DFT-PBE gives Ta₂LaKO₆ (P4/mmm) (same cell size and shape as KLaV₂O₆) a theoretical band-gap energy of 0.00 eV.
HSE06@PBE predicts that Cs2PtI6 (Fm-3m) (+2.4% biaxial strain in the (111) plane, other dimensions held) has a theoretical band-gap energy of 1.39 eV. Measurements on unstrained Cs2PtI6 (Fm-3m) find a band gap of 1.3 eV (powder, experimental gap).
HSE06@PBE gives wurtzite AlN (P63mc) (+0.75% biaxial strain in the (0001) plane) a theoretical band-gap energy of 5.23 eV. Experiment gives unstrained AlN (2H, P63mc) a band gap of 6.2 eV (direct).
rSCAN predicts that NiAgIn (P3m1) (+2% uniaxial strain along [1-100], other dimensions held) has a theoretical band-gap energy of 0.00 eV.
DFT-r2SCAN gives Al₃Cu₂Rh (Fmm2) a theoretical band-gap energy of 0.00 eV.
RPBE predicts that Ti₃NbSi₄ (Pmmm) has a theoretical band-gap energy of 0.00 eV.
DFT (LDA) predicts that ZrSeTe (Pm) has a theoretical band-gap energy of 0.00 eV.
HSE06@PBE predicts that 6H-CdI₂ (P-3m1) (biaxially strained by -1.5% in the (0001) plane) has a theoretical band-gap energy of 2.90 eV. As measured, unstrained CdI2 (phase not stated) has a band gap of 3.48 eV.